Computed values

Task: estimate the r2SCAN meta-GGA result for InI (Cmcm).
Answer: calculated band gap 1.51 eV

Task: estimate the PBE0 result for AlInSc$_2$O$_6$ (Cm).
Answer: calculated band gap 5.30 eV

Q: What does HSE06@PBE give for BiSbSTe$_2$ (R3m)?
A: The calculated band gap is 0.15 eV.

Task: estimate the r2SCAN meta-GGA result for the (010) surface plane of ZnTiO$_3$ (Pna2$_1$) (slab thickness = 5.1 Å).
Answer: calculated band gap 3.42 eV
When bulk ZnTiO3 (R-3) is measured, the band gap is 3.1 eV.

Task: estimate the LAK result for Cd2Hg3SeTe4 (Imm2).
Answer: calculated band gap 0.15 eV

Task: estimate the RPBE result for HfTiO$_4$ (I4$_1$md).
Answer: calculated band gap 2.49 eV
In the lab, HfTiO4 (orthorhombic, Pbcn) shows an optical gap of 3.42 eV (nanostructure, nanocrystalline sputtered film, allowed indirect transition, optical transmission).

Q: What does DFT (PBE) give for Ga3InN4 (Pmc21)?
A: The calculated band gap is 0.88 eV.
In the lab, In0.25Ga0.75N (alloy, wurtzite, P63mc) shows a band gap of 2.71 eV (film, spectroscopic ellipsometry).

Task: estimate the r2SCAN meta-GGA result for the (11$\bar{2}$0) surface plane of Ga$_2$Al$_3$As$_4$Sb (R3m) (slab thickness = 6.1 Å).
Answer: calculated band gap 0.39 eV

Q: What does HSEsol give for the (110) surface plane of SnS$_2$ (I$\bar{4}$2d) (slab thickness = 9.5 Å)?
A: The calculated band gap is 2.33 eV.
In the lab, bulk SnS2 (CdI2 type, berndtite, P-3m1) shows a band gap of 2.2 eV.

Q: What does HSE06@PBE give for a sheet of Ga3TeSe2?
A: The calculated band gap is 2.43 eV.

Q: What does HSE06@PBE give for the (11-20) surface of wurtzite GaP (P63mc) (7.8 Å film)?
A: The calculated band gap is 2.44 eV.
Experiment gives GaP (P63mc) a band gap of 2.19 eV (nanostructure, film, 10 K, photoluminescence excitation).

Task: estimate the PBEsol0 result for the (110) surface plane of PbSnO$_3$ (Cmcm) (slab thickness = 12.4 Å).
Answer: calculated band gap 3.51 eV
As measured, bulk PbSnO3 (Fd-3m) has a band gap of 2.8 eV (powder, UV-vis diffuse reflectance).

Task: estimate the DFT (PBEsol) result for the (100) surface plane of MgTaNbO$_6$ (P$\bar{4}$2$_1$m) (slab thickness = 9.5 Å).
Answer: calculated band gap 2.88 eV

Task: estimate the DFT (PBE) result for chalcopyrite CdSnP$_2$.
Answer: calculated band gap 0.25 eV
Experimentally, it has a band gap of 1.15 eV (chalcopyrite).

Q: What does HSE06 hybrid DFT give for Sr$_2$TiSnO$_6$ (Fm$\bar{3}$m)?
A: The calculated band gap is 4.65 eV.

Q: What does GLLB-SC give for Li2Sr2CTe (Pmn21)?
A: The calculated band gap is 1.74 eV.

Q: What does HSE06@PBE give for the (010) surface plane of GaBO$_2$S (Ima2) (slab thickness = 9.0 Å)?
A: The calculated band gap is 2.18 eV.

Task: estimate the r2SCAN meta-GGA result for the (001) surface plane of anosovite-type Ta$_3$N$_5$ (slab thickness = 5.2 Å).
Answer: calculated band gap 1.08 eV

Q: What does HSE06 hybrid DFT give for a nanosheet of MoSeTe (P3m1) (1L)?
A: The calculated band gap is 1.88 eV.

Q: What does DFT (PBEsol) give for the (111) surface plane of LaB$_6$ (Pm$\bar{3}$m) (slab thickness = 7.2 Å)?
A: The calculated band gap is 0.00 eV.

Task: estimate the r2SCAN meta-GGA result for the (001) surface plane of HfSe$_2$ (P2$_1$/c) (slab thickness = 16.2 Å).
Answer: calculated band gap 1.16 eV
Experimentally, bulk HfSe2 (P-3m1) has a band gap of 1.1 eV.

Task: estimate the SCAN result for the (11$\bar{2}$0) surface plane of GeC$_5$ (P3m1) (slab thickness = 5.5 Å) (remark: doubtful: the gap is so narrow that the bands may be crossed or inverted).
Answer: calculated band gap 0.06 eV

Q: What does r2SCAN meta-GGA give for TaWO$_4$ (I4$_1$md)?
A: The calculated band gap is 0.00 eV.

Task: estimate the DFT (PBEsol) result for the (0001) surface plane of InCu$_3$O$_2$ (R$\bar{3}$m) (slab thickness = 13.0 Å).
Answer: calculated band gap 0.24 eV

Q: What does DFT (PBEsol) give for the (110) surface plane of tetragonal AgInSe$_2$ (slab thickness = 13.1 Å)?
A: The calculated band gap is 0.89 eV.
When bulk AgInSe2 (chalcopyrite, I-42d) is measured, the band gap is 1.2 eV (298 K).

Q: What does HSE06@PBE give for a nanosheet of Sb$_4$Se$_3$S$_3$?
A: The calculated band gap is 1.50 eV.

Task: estimate the DFT (PBE) result for the (11$\bar{2}$0) surface plane of TiAl (P$\bar{6}$m2) (slab thickness = 5.7 Å).
Answer: calculated band gap 0.00 eV
In the lab, bulk TiAl (P4/mmm) shows a band gap of 0 eV (metallic, no gap).

Task: estimate the PBE0 result for the (110) surface plane of ScInN$_2$ (P4/mmm) (slab thickness = 9.1 Å) (remark: doubtful: the step to a band edge, which was taken from another method's bands, may not hold here).
Answer: calculated band gap 1.64 eV

Task: estimate the optB86b-vdW result for the (001) surface plane of CaCl2-type CaBr$_2$ (slab thickness = 10.8 Å).
Answer: calculated band gap 4.19 eV

Q: What does HSE06@PBE give for SiGeO$_4$ (F$\bar{4}$3m)?
A: The calculated band gap is 6.23 eV.

Q: What does HSE06@PBE give for the (100) surface plane of Ga$_2$AlAs$_2$Sb (Pmn2$_1$) (slab thickness = 6.2 Å)?
A: The calculated band gap is 0.67 eV.

Q: What does HSE06@PBE give for CsKTl2F6 (F-43m)?
A: The calculated band gap is 3.01 eV.